Calculated properties

Within r²SCAN, Ru2AsS (Pmm2) (at 10 GPa) is found to have a DOS near E_F (about ±0.2 eV) of 0.470 states/eV per atom and a mean Fermi velocity ⟨v_F⟩ of 4.075 10⁵ m/s.
Within GGA-PBEsol, Cd2MgSe3 (cadmium magnesium selenide) (I-4m2) (remark: doubtful) is found to have a mean electronic dielectric constant ε_∞ of 6.569.
Within GGA-PBEsol, α′-CoFe (pressurized to 15 GPa) is found to have a DOS near E_F (about ±0.2 eV) of 0.765 states/eV per atom, a mean Fermi velocity ⟨v_F⟩ of 3.681 10⁵ m/s and a largest single-site spin moment (m_max) of 2.666 μB. Measurements on CoFe (ordered CsCl type, Pm-3m) at ambient pressure find an ordered moment of 3.05 μB (for Fe, approximate).
Within GGA-PBEsol, B1 beryllium oxide is found to have a mean electronic dielectric constant ε_∞ of 3.695, an orientationally averaged refractive index in the long-wavelength limit of 1.922 and a signed birefringence (n_ε − n_ω) of 0.000. Measurements on BeO (P63mc) find an electronic permittivity of 2.95 (square of refractive index) and a refractive index of 1.718 (powder, fired at 1700 C). Measurements on BeO (bromellite, P63mc) find a size of the birefringence of 0.015 (at 589 nm).
Within CHGNet 0.3.0 (machine-learned potential), lead zirconate (P4mm) (under biaxial strain of +1.5% in the (100) plane, other dimensions fixed) is found to have a strain-induced change in total energy of 4.896 meV atom⁻¹ and a mean in-plane stress σ_∥ (positive = tensile) of 3.225 GPa.
Within GGA-PBE, diniobium carbide (P-3m1) (+1.5% strain applied along the [11-20] axis) is found to have a length of lattice vector a of 3.122 Å, a length of lattice vector c of 4.968 Å, a crystal density of 7.744 g/cm^3, a mean nearest-neighbour distance of 2.177 Å, a shortest C–neighbor distance in the first coordination shell of 2.177 Å and a distance from carbon to the furthest atom in its first coordination sphere of 2.206 Å. Experimentally, unstrained Nb2C (Mo2C type, P-3m1) has a density of 7.86 g/cm³ (pycnometer). Experimentally, unstrained Nb2C (Mo2C type, pseudohexagonal, P-3m1) has a = 3.128, c = 4.974 Å.
Within PBE+D3(BJ), ZrSiTe (P4/nmm) (+0.5% biaxial strain in the (100) plane) is found to have a cell volume per atom of 20.7 Å^3/atom. When unstrained ZrSiTe (P4/nmm) is measured, the volume is 21.66 Å³/atom (295 K, diffraction).
Cd2AsI (R3m) was studied in GGA-PBE (remark: doubtful: it includes the strain energy of another functional's geometry), where its formation enthalpy equals -0.30 eV/atom.
Within GGA-PBE, TiTaC2 (titanium tantalum carbide) (Fd-3m) (remark: doubtful: it includes the strain energy of another functional's geometry) is found to have a formation enthalpy of -0.83 eV/atom.
Within GGA-PBEsol, MoTiN2 (molybdenum titanium nitride) (R3m) (remark: doubtful) is found to have a c-axis Drude plasma frequency of 1.942 eV and an out-of-plane (c-axis) ρλ product of 35.34 10⁻¹⁶ Ω m².
vanadium(III) oxychloride (P2/c) was studied in rev-vdW-DF2, where its magnetic moment equals 0.00 Bohr magnetons per atom.
SnZn2Se3 (tin zinc selenide) (Immm) was studied in MACE-MPA-0 (machine-learned potential) (remark: without LO-TO splitting), where its highest Γ-point phonon frequency equals 142 1/cm.
Within GGA-PBEsol, γ′-Pt3Al (-1.5% strain applied along the [110] axis) is found to have a crystal density of 17.65 g/cm^3, a mean nearest-neighbour distance of 2.695 Å, a shortest Al–neighbor distance in the first coordination shell of 2.695 Å, a distance from aluminum to the furthest atom in its first coordination sphere of 2.743 Å and a mean ε_trans of 0.454 %. In the lab, unstrained Pt3Al (phase not stated) shows a density of 17.453 g/cm³ (X-ray).
MgZn2O3 (Cm) (+1% biaxial strain in the (001) plane) was studied in LDA, where its conduction-band effective mass equals 0.22 mₑ.
Within GGA-PBEsol, PtNiAl2 (P4/mmm) (+3.38% shear strain between [010] and [001]) is found to have a DOS near E_F (about ±0.2 eV) of 0.380 states/eV per atom, a mean Fermi velocity ⟨v_F⟩ of 7.563 10⁵ m/s, a strain-induced change in total energy of 4.920 meV atom⁻¹ and a σ_shear of 3.600 GPa.
Within LDA, Sn4Pb9Si3 (tin lead silicide) (P3m1) is found to have a cell volume per atom of 32.4 Å^3/atom.